## cubic ordered Hf0.5Zr0.5Tc (Fm-3m)
r²SCAN+rVV10 results
net moment: 0.00 μB/atom

## tetragonal In2GeTe (I-42d)
a search for surface states (r²SCAN) results
remark: may differ on a face or cut of like energy; a narrow gap among heavy atoms, without spin-orbit coupling
calculated reach of empty surface states into the gap: 0.00 eV
calculated reach of filled surface states into the gap: 0.00 eV
calculated part of the gap that surface states fill: 0.00 eV

## TiNb2Mo (Fm-3m)
r²SCAN results
bulk modulus: 173 GPa

## Mg3NiO4 (Pm-3m), ion: O, by: vacancy, directions: 3
r²SCAN+U (on a learned potential's structures, which DFT didn't relax again where its forces were small, with any size correction from that potential's own relaxations) results
migration barrier for O by vacancies in all three directions: 2.34 eV

## cubic V6FeAl (Pm-3)
r²SCAN results
energy of formation: -0.14 eV/atom

## orthorhombic CuMg2InSe4 (Pmn21)
HSE06 results
volume: 25.7 Å³/atom

## niningerite (MgS), substitutional C impurity at the S site (C_S)
the study of a defect (r²SCAN, along one configuration coordinate) results
width of the defect's emission band at half its height, at 300 K: 0.52 eV
defect's Huang-Rhys factor: 18.5

## orthorhombic PtSc6S4 (Cmcm)
r²SCAN results
shear modulus: 57 GPa
Young's modulus: 143 GPa

## monoclinic Sr2Cu(BO3)2 (P21/c)
r²SCAN results
remark: the magnetic order is undecided
net moment: 0.09 μB/atom

## monoclinic GeIr2O6 (C2/m), (001) face
r²SCAN+rVV10 results
remark: may be polar
surface energy: 1.41 J/m2

## orthorhombic Ca3MgO4 (Cmmm), substitutional Mn impurity at the Ca site (Mn_Ca)
the study of a defect in HSE06 (with r²SCAN's lattice and size correction) results
defect's donor level by HSE06, below the conduction-band bottom: 3.47 eV
defect's deepest level by HSE06, from the nearer band edge: 2.17 eV

## tetragonal Dy3U2Ru4 (I4/mmm)
r²SCAN results
volume: 19.5 Å³/atom

## hexagonal Ba3Ge4Ta6O26 (P-62m)
r²SCAN results
energy of formation: -2.82 eV/atom

## orthorhombic La2Ni3Ga5 (Ibam)
r²SCAN results
density: 7.48 g/cm³
energy above competing phases: 18 meV/atom
cohesive energy: 4.22 eV/atom
states at Fermi level: 0.47 per eV per atom

## orthorhombic Sr2Ga2O5 (Pbca), interstitial O (O_i)
r²SCAN results
binding energy of one added O atom: -0.94 eV
volume that one added O atom takes up: 5.1 Å³
change of the cell's net moment with one O atom added: 0.00 μB

## Er2MgSe4 (Fd-3m)
r²SCAN+rVV10 results
volume: 27.1 Å³/atom

## alpha-Dy2S3
r²SCAN+rVV10 results
volume: 21.2 Å³/atom
observed: volume = 21.38 Å³/atom (diffraction)

## hcp Hf, (11-20) face
r²SCAN results
surface energy: 2.01 J/m2

## orthorhombic AgZn2BO4 (Pmn21)
r²SCAN results
bulk modulus: 164 GPa

## orthorhombic BaFeF4 (Cmc21)
r²SCAN results
density: 4.93 g/cm³
energy above competing phases: 25 meV/atom
cohesive energy: 4.99 eV/atom
observed: density = 4.74 g/cm³

## orthorhombic Zr5Ge2Sb2 (Cmce)
r²SCAN results
volume: 21.4 Å³/atom

## orthorhombic ordered GeSe0.75S0.25 (Pmn21)
HSE06 results
calculated band gap: 1.07 eV
observed: GeSe0.75S0.25 (alloy, Pnma): band gap = 1.27 eV (nanostructure, diffuse reflectance)

## tetragonal Ru2Ge3
HSE06 results
calculated band gap: 0.78 eV
observed: band gap = 0.34 eV (tetragonal high-temperature phase, high-temperature phase, gap derived from resistivity, resistivity vs temperature)

## tetragonal ordered Ga0.75Al0.25P (I-42m), substitutional Mn impurity at the Ga site (Mn_Ga)
r²SCAN, against HSE06's band edges results
defect's acceptor level, above the valence-band top: 0.72 eV
defect's deepest level, from the nearer band edge: 0.72 eV